Q: What does SevenNet-l3i5 (machine-learned potential) give for barium manganese phosphide (BaMn₂P₂) in P3̄m1?
A: The V/N is 19.7 Å³ per atom.
When BaMn2P2 (I4/mmm) is measured, the volume is 21.29 Å³/atom (diffraction).

Task: estimate the PET-OMat-S (machine-learned potential) result for fcc Rh.
Answer: V/N 14.0 Å³ per atom
As measured, it has a volume of 13.75 Å³/atom (diffraction).

Q: What does PBEsol give for LaCeCu₂Sn₂ intermetallic in P6̄m2?
A: The maximum site-projected spin moment is 0.596 μB.

Task: estimate the PBE result for Al2InGaO6 in P-3m1.
Answer: calculated density 5.285 g/cc, mean NN distance 1.930 angstrom, a 3.188 angstrom, length of lattice vector c 11.95 angstrom and mean distance d_avg of the 5 nearest atoms from the Al site 1.873 angstrom

Q: What does revTPSS give for tungsten boride (W₂B) in I4/mcm?
A: The density of electronic states g(E) within roughly 0.2 eV on either side of the Fermi level is 0.572 states/eV per atom.

Q: What does PBEsol give for ordered SrZr₀.₅Hf₀.₅O₃ in Amm2?
A: The formation energy is -3.42 eV atom⁻¹.

Q: What does WC give for lanthanum tantalum oxide (LaTaO₄) in P2/c (uniaxial [001] strain of -1%)?
A: The conduction-band effective mass is 1.52 mₑ.

Task: estimate the r2SCAN result for barium lead zirconium oxide (BaPbZr₂O₆) in I4̄2m (remark: doubtful).
Answer: conduction-band effective mass 0.49 mₑ

Task: estimate the r2SCAN result for a 2D form of molybdenum rhenium sulfide (MoReS₄).
Answer: density of electronic states g(E) within roughly 0.2 eV on either side of the Fermi level 0.527 states/eV per atom

Task: estimate the PBEsol result for K2Ag2SeTe in P4mm (-1% biaxial strain in the (001) plane).
Answer: V/N 26.8 Å³ per atom

Task: estimate the MACE-MPA-0 (machine-learned potential) result for Os in P6₃/mmc.
Answer: V/N 14.2 Å³ per atom
In experiments on it, the volume is 13.98 Å³/atom (diffraction).

Q: What does PET-OMat-S (machine-learned potential) give for niobium titanium silicide (NbTiSi₂) in Pmmm?
A: The lowest optical phonon frequency at Γ (imaginary shown as negative) is -90.33 1/cm.

Q: What does rev-vdW-DF2 give for ordered Sn₀.₅Ge₀.₅S₀.₂₅Se₀.₇₅ in Pm (remark: doubtful)?
A: The conduction-band effective mass is 0.25 mₑ.

Task: estimate the GW (G₀W₀@PBE) result for hafnium platinum sulfide (HfPtS₄) in P2/m ((100) plane strained biaxially by +2%) (remark: doubtful: the step to a band edge, which was taken from another method's bands, may not hold here).
Answer: calculated E_gap 1.29 eV

Task: estimate the rev-vdW-DF2 result for manganese bismuth selenide (MnBi₂Se₄) in R3̄m.
Answer: maximum site-projected spin moment 4.240 μB
As measured, MnBi2Se4 (C2/m) has an ordered moment of 3.45 μB (single crystal, for Mn, 4.2 K, single-crystal neutron diffraction).

Q: What does PBE+D3(BJ) give for In2SbBi in P4mm (-2.4% biaxial strain in the (110) plane)?
A: The V/N is 27.9 Å³ per atom.

Task: estimate the PBE result for B2 CoAl in Pm3̄m (remark: without LO-TO splitting).
Answer: highest optical phonon frequency at Γ 328 1/cm

Task: estimate the PET-OMat-S (machine-learned potential) result for FeVO₄-II.
Answer: V/N 12.4 Å³ per atom
In the lab, FeVO4 (Cmcm) shows a volume of 11.86 Å³/atom (diffraction).

Task: estimate the r2SCAN result for lead sulfide (PbS₂) in I4/mcm ((100) plane strained biaxially by +1%).
Answer: length of lattice vector c 7.628 angstrom, calculated density 6.258 g/cc, mean NN distance 2.410 angstrom, shortest S nearest-neighbour distance 2.072 angstrom, longest S bond length in the first coordination shell 2.072 angstrom and perpendicular strain ε_⊥ along the (100) normal -1.185 %

Task: estimate the LDA result for ordered Cd₀.₂₅Zn₀.₂₅Hg₀.₅Te in P4̄2m (remark: without LO-TO splitting).
Answer: highest optical phonon frequency at Γ 173 1/cm

Task: estimate the Stillinger-Weber (force field) result for ordered Cd₀.₂Zn₀.₈S in R3m (remark: without LO-TO splitting).
Answer: highest optical phonon frequency at Γ 463 1/cm

Task: estimate the PBE result for Mg₂TiGeO₆ in R3 ((0001) plane strained biaxially by -0.8%).
Answer: a 5.022 angstrom, length of lattice vector c 13.99 angstrom, calculated density 4.322 g/cc, mean NN distance 1.910 angstrom, shortest Ge nearest-neighbour distance 1.861 angstrom and longest Ge bond length in the first coordination shell 2.016 angstrom

Q: What does PBE0@PBE give for YLiOSe in P3m1?
A: The calculated minimum direct energy gap is 3.447 eV.

Task: estimate the PET-OMAD-S (machine-learned potential) result for tetragonal GeO₂ (uniaxial [001] strain of -2.4%).
Answer: lowest optical phonon frequency at Γ (imaginary shown as negative) 136.4 1/cm

Q: What does PBE give for Sr2MgReO6 in Fm-3m (+4.5% shear strain between [001] and [110])?
A: The density of electronic states g(E) within roughly 0.2 eV on either side of the Fermi level is 0.365 states/eV per atom, the spin polarization ratio near the Fermi energy is 75.44 %, the maximum site-projected spin moment is 0.422 μB, the E_strained − E_unstrained is 6.244 meV atom⁻¹ and the σ_shear is 3.520 GPa.

Q: What does MACE-MPA-0 (machine-learned potential) give for CoNi₂Cu intermetallic in Cmmm?
A: The modulus of rigidity (Hill average) is 93.21 GPa, the E_VRH is 240.8 GPa, the ν_VRH is 0.291, the isotropic aggregate V_P is 5.956 km s⁻¹, the aggregate shear-wave velocity V_S is 3.231 km s⁻¹ and the Θ_D (elastic) is 480.4 K.

Task: estimate the PBEsol result for GaAl2BN4 in P3m1 (at 12 GPa).
Answer: volume strain ε_V -4.868 %

Task: estimate the r2SCAN result for ordered In₀.₇₅Al₀.₂₅P in Cm (uniaxial [001] strain of -1.6%).
Answer: E_strained − E_unstrained 1.998 meV atom⁻¹ and uniaxial tensile stress (negative in compression) -1.618 GPa

Task: estimate the SevenNet-l3i5 (machine-learned potential) result for ordered Ta₀.₅Nb₀.₅N in P321.
Answer: lowest optical phonon frequency at Γ (imaginary shown as negative) 118.4 1/cm

Q: What does PBEsol give for a 2D form of ordered W₀.₅Mo₀.₅Se₂ (+0.75% in-plane uniaxial strain perpendicular to the shortest lattice vector) (remark: without LO-TO splitting)?
A: The highest optical phonon frequency at Γ is 342 1/cm.

Task: estimate the PBE result for Ag₈Cu₇Al intermetallic in P3m1.
Answer: formation energy 0.07 eV atom⁻¹

Task: estimate the HSEsol result for ordered SnS₁.₅Se₀.₅ in P3m1.
Answer: calculated E_gap 1.46 eV